CoNi₂Cu₂ [R3m], +1% biaxial strain in the (0001) plane, other dimensions held; PBE; electronic DOS in a window of about ±0.2 eV centered on the Fermi energy: 1.001 states/eV per atom; near-EF spin polarization: -62.44 %; largest local magnetic moment (spin contribution): 1.676 μ_B; energy relative to the unstrained structure: 2.906 meV per atom; mean in-plane stress σ∥ (positive = tensile): 4.020 GPa
RuIrNiSi₆ [I4mm]; PBE; electronic DOS in a window of about ±0.2 eV centered on the Fermi energy: 0.414 states/eV per atom
AuAg [P6̄m2]; LAK (remark: doubtful); electronic DOS in a window of about ±0.2 eV centered on the Fermi energy: 0.276 states/eV per atom
ZrSi [P63/mmc]; PBE+D2 (remark: doubtful); electronic DOS in a window of about ±0.2 eV centered on the Fermi energy: 0.195 states/eV per atom
ZrNb3C4 [R-3m]; optB88-vdW; electronic DOS in a window of about ±0.2 eV centered on the Fermi energy: 0.325 states/eV per atom
WHfCSi [R3m]; PW91 (remark: doubtful); electronic DOS in a window of about ±0.2 eV centered on the Fermi energy: 0.280 states/eV per atom
IrTe2 [P-3m1]; PBE; electronic DOS in a window of about ±0.2 eV centered on the Fermi energy: 0.582 states/eV per atom; mean magnitude of the group velocity on the Fermi surface: 5.728 10⁵ m/s
HfRhGe [P6̄2m], +1.5% biaxial strain in the (0001) plane; r2SCAN; electronic DOS in a window of about ±0.2 eV centered on the Fermi energy: 0.656 states/eV per atom; energy relative to the unstrained structure: 4.595 meV per atom; mean in-plane stress σ∥ (positive = tensile): 3.100 GPa
Gd3AlC [Pm-3m]; PBE; electronic DOS in a window of about ±0.2 eV centered on the Fermi energy: 0.477 states/eV per atom; near-EF spin polarization: -13.97 %; largest local magnetic moment (spin contribution): 6.821 μ_B
D03 triiron silicide; PBE; electronic DOS in a window of about ±0.2 eV centered on the Fermi energy: 0.747 states/eV per atom; mean magnitude of the group velocity on the Fermi surface: 2.603 10⁵ m/s; near-EF spin polarization: -12.36 %; largest local magnetic moment (spin contribution): 2.510 μ_B [measured: ordered moment 1.35 μB (DO3 ordered, for Fe, polarized neutron diffraction)]
NbPCl [P6̄m2]; PBE+D3(BJ); electronic DOS in a window of about ±0.2 eV centered on the Fermi energy: 0.476 states/eV per atom
Hf₂Ti₃N₅ [C2/m]; LDA; electronic DOS in a window of about ±0.2 eV centered on the Fermi energy: 0.411 states/eV per atom
beta-LiPb [Pm3̄m]; r²SCAN+D3(BJ); electronic DOS in a window of about ±0.2 eV centered on the Fermi energy: 0.319 states/eV per atom; mean magnitude of the group velocity on the Fermi surface: 15.03 10⁵ m/s; Voigt–Reuss–Hill shear modulus: 13.32 GPa; isotropic Young's modulus in the Voigt–Reuss–Hill (VRH) scheme: 35.90 GPa; elastic stiffness coefficient c11: 49.96 GPa; elastic stiffness coefficient c12: 33.75 GPa
RbNb₂O₅ [Cmmm], -2.25% biaxial strain in the (001) plane, other dimensions held; PBEsol; electronic DOS in a window of about ±0.2 eV centered on the Fermi energy: 0.182 states/eV per atom; energy relative to the unstrained structure: 20.67 meV per atom; mean in-plane stress σ∥ (positive = tensile): -11.97 GPa
TaW₂MoN₄ [P3̄m1], -1.6% biaxial strain in the (0001) plane; optB88-vdW; electronic DOS in a window of about ±0.2 eV centered on the Fermi energy: 0.413 states/eV per atom
InAlO₃ [Pm3̄m], at 4 GPa; PBEsol; electronic DOS in a window of about ±0.2 eV centered on the Fermi energy: 0.247 states/eV per atom